Zr₂CrCN₂ (space group P3̄m1, No. 164) | PET-OMat-S (machine-learned potential) (remark: without LO-TO splitting) | highest zone-center phonon 591 cm⁻¹
WMoSe₂Te₂ (space group P6̄m2, No. 187) | rev-vdW-DF2 (remark: without LO-TO splitting) | highest zone-center phonon 289 cm⁻¹
PdAu4Cu3Sn4 (space group C2/m) | PET-OMat-S (machine-learned potential) (remark: without LO-TO splitting) | highest zone-center phonon 183 cm⁻¹
alpha-GeTe (space group R3m), -0.75% biaxial strain in the (0001) plane | PET-OMat-S (machine-learned potential) (remark: without LO-TO splitting) | highest zone-center phonon 153 cm⁻¹; vs experiment: unstrained GeTe (rhombohedral, R3m): highest zone-centre phonon 122 cm⁻¹ (A1 mode, Raman)
Hg₃S₂Te (space group I4̄m2, No. 119) | Stillinger-Weber (force field) (remark: without LO-TO splitting) | highest zone-center phonon 341 cm⁻¹
Mo₃Mn₃IrPd (space group Pm, No. 6) | PET-OMat-S (machine-learned potential) (remark: without LO-TO splitting) | highest zone-center phonon 268 cm⁻¹
Li₂TaNbO₆ (space group P4/mmm, No. 123) | PBEsol (remark: without LO-TO splitting) | highest zone-center phonon 910 cm⁻¹
Sc₂LuAlO₆ (space group P6̄m2, No. 187) | SevenNet-0 (machine-learned potential) (remark: without LO-TO splitting) | highest zone-center phonon 790 cm⁻¹
LiGaTaP₃ (space group Ama2, No. 40) | PET-MAD-S 1.6 (machine-learned potential) (remark: without LO-TO splitting) | highest zone-center phonon 480 cm⁻¹
tetragonal PbTiO3 (space group P4mm) | PET-MAD-S 1.6 (machine-learned potential) (remark: doubtful: it relaxed to a cell whose proportions differ from the given one's by over 8%; without LO-TO splitting) | highest zone-center phonon 700 cm⁻¹; vs experiment: highest zone-centre phonon 626.8 cm⁻¹ (tetragonal perovskite, ceramic, 300 K, unpolarised Raman)
NaNCO (space group R3m), +2.4% uniaxial strain along [0001] | LDA (remark: without LO-TO splitting) | highest zone-center phonon 2282 cm⁻¹
Ru2PdNiSi4 (space group Pm) | MACE-MPA-0 (machine-learned potential) (remark: without LO-TO splitting) | highest zone-center phonon 376 cm⁻¹
CaZrMoO₆ (space group P312, No. 149) | MACE-MPA-0 (machine-learned potential) (remark: without LO-TO splitting) | highest zone-center phonon 703 cm⁻¹
Ba₂PCl (space group R3̄m, No. 166), +4.5% [11̄00] uniaxial strain, lateral dimensions fixed | LDA (remark: without LO-TO splitting) | highest zone-center phonon 214 cm⁻¹
InBAsSb (space group Pmm2, No. 25) | PBEsol (remark: without LO-TO splitting) | highest zone-center phonon 641 cm⁻¹
Zr₅AuSn₃ (space group P6₃/mcm, No. 193) | SevenNet-l3i5 (machine-learned potential) (remark: without LO-TO splitting) | highest zone-center phonon 200 cm⁻¹
NiSi₂ (nickel disilicide) (space group Fm3̄m, No. 225), +0.75% (001) biaxial strain | PBE (remark: without LO-TO splitting) | highest zone-center phonon 323 cm⁻¹
B2 ruthenium aluminide (space group Pm3̄m, No. 221), -1.2% (001) biaxial strain | PBE (remark: without LO-TO splitting) | highest zone-center phonon 317 cm⁻¹
CoMnP (space group P6̄2m, No. 189) | MACE-MPA-0 (machine-learned potential) (remark: without LO-TO splitting) | highest zone-center phonon 391 cm⁻¹
Zr₂N₂O (space group P2₁/m, No. 11), +3% (001) biaxial strain | PET-MAD-S 1.6 (machine-learned potential) (remark: without LO-TO splitting) | highest zone-center phonon 678 cm⁻¹
PtS₂ (platinum(IV) sulfide), 2D sheet | PET-OMAD-S (machine-learned potential) (remark: without LO-TO splitting) | highest zone-center phonon 329 cm⁻¹
Sb₂Se₂Te (space group R3̄m, No. 166), -2% (0001) biaxial strain | r2SCAN+rVV10 (remark: without LO-TO splitting) | highest zone-center phonon 207 cm⁻¹
wurtzite cadmium selenide, +1.6% (112̄0) biaxial strain | PBE+D3(BJ) (remark: without LO-TO splitting) | highest zone-center phonon 180 cm⁻¹
LiYTe₂ (space group R3m, No. 160) | PET-OMat-S (machine-learned potential) (remark: without LO-TO splitting) | highest zone-center phonon 261 cm⁻¹